Simulation summary

Task: estimate the LDA result for monoclinic ordered AlTe0.5Se0.25S0.25 (Cm, no. 8).
Answer: calculated smallest direct gap 1.089 eV

Q: What does MS2 give for monoclinic GeSi2N4 (Pm, no. 6)?
A: The hole mass (harmonic mean over directions) is 1.237 m_e.

Task: estimate the MACE-MPA-0 (machine-learned potential) result for HfZrSi2O8 (I-4m2) (+1.5% biaxial strain in the (001) plane).
Answer: volume 11.4 Å³ per atom

Q: What does GGA-PBE give for TiSi2-type titanium digermanide?
A: The density of states within about 0.2 eV of the Fermi level is 0.355 states/eV per atom.

Q: What does PET-OMat-S (machine-learned potential) give for trigonal SrZn2Si2 (P-3m1, no. 164)?
A: The lowest optical phonon at the zone centre (negative if imaginary) is 28.32 cm⁻¹.

Q: What does GGA-PBEsol give for cubic RbGaO2 (Fd-3m, no. 227) ((001)-plane biaxial strain: -2%)?
A: The volume is 18.1 Å³ per atom.

Q: What does GGA-PBEsol give for InAlTe3 (R-3)?
A: The volume is 29.0 Å³ per atom.

Task: estimate the GGA-PBEsol result for hexagonal TaSiC2 (P6_3mc, no. 186).
Answer: volume 12.2 Å³ per atom

Q: What does HSE06@PBE give for hexagonal ordered WS0.5Se1.5 (P-6m2, no. 187)?
A: The calculated band gap is 1.01 eV.

Q: What does r²SCAN give for zinc oxide?
A: The volume is 11.8 Å³ per atom.
When it is measured, the volume is 11.90 Å³/atom (298 K, diffraction).

Q: What does LDA give for cubic lead titanate (Pm-3m, no. 221)?
A: The lowest optical phonon at the zone centre (negative if imaginary) is -139.4 cm⁻¹ and the mean electronic relative permittivity is 8.579.
Experimentally, PbTiO3 (P4mm) has an electronic permittivity of 6.25.

Task: estimate the EAM (force field) result for fcc titanium ((110)-plane biaxial strain: +3%).
Answer: energy relative to the unstrained cell 20.48 meV/atom and mean in-plane stress, positive in tension 6.060 GPa

Task: estimate the LDA result for rhombohedral ordered SnS0.5Se0.5 (R-3m, no. 166) ((10-10)-plane biaxial strain: -1%).
Answer: volume 24.1 Å³ per atom

Task: estimate the PBE+D3(BJ) result for tetragonal Cs2RbI3 (I4/mmm, no. 139).
Answer: electron effective mass 0.35 electron masses

Task: estimate the r²SCAN result for hexagonal WSn2 (P6_222, no. 180).
Answer: volume 19.5 Å³ per atom

Q: What does GGA-PBEsol give for CuPt-type In0.5Ga0.5As?
A: The volume is 25.5 Å³ per atom.